DFT results

formula & space group & system & functional & remark & result & lab value \\
\hline
Y2Ni2Al & Immm & - & r²SCAN & - & net spin moment 0.00 μ_B/atom & - \\
ThUC2 & R-3m & - & r²SCAN & the magnetic order is undecided & net spin moment 0.00 μ_B/atom & - \\
DyAsO4 & I41/amd & - & HSE06 & - & formation energy from the elements -2.51 eV atom⁻¹ & - \\
Ca10Al6Ge9 & R-3m & - & r²SCAN with the gap of HSE06, with independent particles & - & Im(ñ) of the film at 193 nm 2.05; film n at 193 nm 1.02 & - \\
Ag2MgSiTeS3 & Cm & - & r²SCAN & - & ρ 4.32 g/cm3; energy above the convex hull of competing phases 127 meV per atom; cohesive energy per atom 3.53 eV atom⁻¹ & - \\
CsAu3Ga2 & Pnma & - & r²SCAN & - & hyperbolic bandwidth 0.00 eV; C* value in CIELAB colour space 2.9; L* 79; a* -1; b* value 3; lowest principal plasma energy 1.94 eV & - \\
BiInSeS2 & P21/m & - & vdW-DF-cx & - & formation energy from the elements -0.46 eV atom⁻¹ & - \\
Ag2Au3Zn3 & Immm & (112) surface & PBEsol & - & γ_surf 1.08 J/m2 & - \\
ZnCN2 & I-42d & - & DD-RSH-CAM with spin-orbit coupling & - & theoretical Eg 6.27 eV & band gap = 4.32 eV (indirect gap) \\
BiGeTe3 & R3m & - & Eliashberg theory (on r²SCAN's linear response, with PBEsol's spin-orbit correction) & - & r2SCAN superconducting coherence length in the clean limit, including any spin-orbit correction 140 nm; electron–phonon coupling constant times mean square phonon energy (r2SCAN, including any spin–orbit correction) 57 meV²; r2SCAN logarithmically averaged phonon energy ħω_log, with the spin-orbit coupling correction if any 6.0 meV & - \\
CaTi3Bi4 & Fmmm & - & r²SCAN & - & formation energy from the elements -0.47 eV atom⁻¹ & - \\
LiNbO3-type MgTiO3 & R3c & - & HSE06 & - & theoretical Eg 5.12 eV & MgTiO3 (R-3): band gap = 3.7 eV (298 K) \\